{"compound": "monoclinic HfS3", "space_group": "P21/m, no. 11", "system": "uniaxial [100] strain of +1.5%", "method": "HSE06+D3", "lattice constant a [Å]": 5.155, "lattice constant b [Å]": 3.571, "lattice constant c [Å]": 9.103, "density [g/cm³]": 5.483, "mean distance to the nearest neighbour [Å]": 2.311, "shortest distance from S to its first shell of neighbours [Å]": 2.056, "measured": "HfS3 (monoclinic ZrSe3-type, P21/m): a = 5.114, b = 3.608, c = 8.974 Å (powder XRD, on the paper's own axes); unstrained HfS3 (P21/m): density = 5.7 g/cm³"}
{"compound": "orthorhombic CrCo2B4", "space_group": "Immm, no. 71", "method": "r²SCAN", "bulk modulus [GPa]": 317}
{"compound": "Mo2ZnO4", "space_group": "Fd-3m", "method": "r²SCAN", "lattice constant a [Å]": 8.536, "density [g/cm³]": 6.862, "mean distance to the nearest neighbour [Å]": 1.948, "shortest distance from O to its first shell of neighbours [Å]": 1.881, "longest distance from O to its first shell of neighbours [Å]": 2.115}
{"compound": "tetragonal Ba5Se4Te", "space_group": "I4/m, no. 87", "method": "HSE06", "energy of formation [eV/atom]": -2.24}
{"compound": "rhombohedral Co4Ga3Sn", "space_group": "R-3m, no. 166", "method": "r²SCAN", "volume [Å³/atom]": 12.5}
{"compound": "La3AgO6", "space_group": "P2/m", "method": "SevenNet-0+D3(BJ) (machine-learned potential)", "shear modulus (Hill average) [GPa]": 39.45, "Young's modulus (Hill average) [GPa]": 104.3, "Poisson's ratio (Hill average)": 0.322, "longitudinal speed of sound in a polycrystal [km/s]": 4.735, "transverse speed of sound in a polycrystal [km/s]": 2.428, "elastic Debye temperature [K]": 325.4}
{"compound": "monoclinic BeSnPSb", "space_group": "Cc, no. 9", "method": "PET-OMAD-S (machine-learned potential)", "shear modulus (Hill average) [GPa]": 32.75, "Young's modulus (Hill average) [GPa]": 83.06, "Poisson's ratio (Hill average)": 0.268, "longitudinal speed of sound in a polycrystal [km/s]": 4.523, "transverse speed of sound in a polycrystal [km/s]": 2.546, "elastic Debye temperature [K]": 296.4}
{"compound": "LuAgSe2", "space_group": "P-421m", "method": "PBEsol", "energy of formation [eV/atom]": -1.15}
{"compound": "cubic Xe", "space_group": "Fm-3m, no. 225", "method": "r2SCAN+D3(BJ)", "energy relative to the hcp structure [meV/atom]": 0.02}
{"compound": "orthorhombic TaMnNi5Rh", "space_group": "Pmmm, no. 47", "method": "SCAN", "net moment [μB/atom]": 0.68}
{"compound": "C8H6S2", "space_group": "P21/c", "system": "+2.4% shear strain between [001] and [010]", "method": "CAM-B3LYP", "calculated band gap [eV]": 6.19}
{"compound": "rhombohedral BaCdS2O8", "space_group": "R-3, no. 148", "system": "fixed BaMnS2O8 cell", "method": "HSE06", "calculated smallest direct gap [eV]": 6.889}